- Cs2RbTlCl4 (P2/m): r2SCAN+rVV10 theoretical least direct gap 4.44 eV, theoretical band gap with spin-orbit coupling 4.06 eV
- RbBa2P5O15 (Pc): DFT-r2SCAN theoretical least direct gap 6.03 eV
- C12H18BrNO3 (P21): DFT-HSE06 theoretical least direct gap 4.65 eV, theoretical band gap with spin-orbit coupling 4.41 eV
- NaSr2NpO6 (P21/c): DFT-HSE06 theoretical least direct gap 3.19 eV, theoretical band gap with spin-orbit coupling 2.87 eV, theoretical least direct gap with spin-orbit coupling 2.87 eV
- Tl2VBr4F2 (I4/mmm): r2SCAN+U+rVV10 theoretical least direct gap 1.07 eV, theoretical band gap with spin-orbit coupling 1.02 eV
- C20H24CdCl2N8 (P-1): r2SCAN+rVV10 theoretical least direct gap 2.95 eV
- RbAgRhF6 (P312): DFT-HSE06 theoretical least direct gap 1.51 eV
- K5AuSb2 (R-3m): DFT-HSE06 theoretical least direct gap 1.78 eV, theoretical band gap with spin-orbit coupling 1.40 eV, theoretical least direct gap with spin-orbit coupling 1.61 eV
- beta-quartz GeO2 (P6222): DFT-r2SCAN theoretical least direct gap 4.10 eV; vs experiment: GeO2 (rutile, P42/mnm): band gap = 4.6 eV (single crystal, spectroscopic ellipsometry)
- Rb3Sm2ErTe6 (C2/m): r2SCAN+rVV10 (remark: 4f levels left out) theoretical least direct gap 2.14 eV
- Ba3SrOs2O9 (P-3m1): DFT-HSE06 theoretical least direct gap 2.49 eV
- Na2MgGeS4 (I-4): DFT-HSE06 theoretical least direct gap 3.99 eV, theoretical band gap with spin-orbit coupling 3.98 eV